How well do first-principles methods describe YbBi2 (Cmcm)?

Electron-phonon coupling
- calculated, linear response in PBEsol: 0.31
- lab: 0.5 (by McMillan's formula, from Tc and Debye temperature)

Debye temperature
- calculated, r2SCAN+rVV10: 148 K
- lab: 148 K (calorimetric, T^3 term of low-temperature heat capacity)